| crystal | space group | system | functional | volume [Å³ per atom] | observed |
|---|---|---|---|---|---|
| Hf4C3N | Pm-3m | - | PBEsol | 12.0 | - |
| GeZrO$_{4}$ | Pc | - | PBEsol | 10.5 | GeZrO4 (I41/a): volume 10.41 Å³/atom (diffraction) |
| 1T-tantalum(IV) selenide | - | +1% biaxial strain in the (0001) plane | optB88-vdW | 23.1 | unstrained TaSe2 (P63/mmc): volume 21.58 Å³/atom (diffraction) |
| ordered Sn$_{0.125}$Si$_{0.875}$ | Amm2 | at 1.5 GPa | GFN1-xTB (tight binding) | 22.6 | - |
| YGa2AlO6 | R3 | - | PBEsol | 10.4 | - |
| Ga4P3N | Cm | - | GFN1-xTB (tight binding) | 20.2 | - |
| In$_{4}$AlP$_{3}$As$_{2}$ | R3m | - | PBEsol | 25.4 | - |
| orthorhombic AlO6Sb2Ti | Pmm2 | P = 2.5 GPa | PET-OMat-S (machine-learned potential) | 12.3 | - |
| hcp iridium | P6$_{3}$/mmc | - | PBE | 14.6 | Ir (Fm-3m): volume 14.15 Å³/atom (diffraction) |
| Sc$_{2}$Ga$_{2}$AlN$_{5}$ | I-4m2 | - | PBE | 12.7 | - |
| VO2(B) | C2/m | +2% biaxial strain in the (100) plane | PBE | 11.6 | unstrained VO2 (C2/m): volume 11.42 Å³/atom (diffraction) |
| Ta$_{3}$VO$_{10}$ | Amm2 | - | PET-OMAD-S (machine-learned potential) | 16.3 | - |
| Pb$_{3}$GeSn$_{2}$ | Imm2 | +4.5% biaxial strain in the (010) plane | PBE | 40.7 | - |
| CaCo$_{2}$O$_{4}$ | Cmcm | -2.25% biaxial strain in the (001) plane | MACE-MPA-0 (machine-learned potential) | 10.3 | - |
| CoRhAs | P-62m | - | MACE-MPA-0 (machine-learned potential) | 13.9 | CoRhAs (Pnma): volume 12.99 Å³/atom (diffraction) |
| NiCu$_{2}$Zn | P4/mmm | +3% uniaxial strain along [001] | r²SCAN | 11.6 | unstrained NiCu2Zn (P4/mmm): volume 12.01 Å³/atom (diffraction) |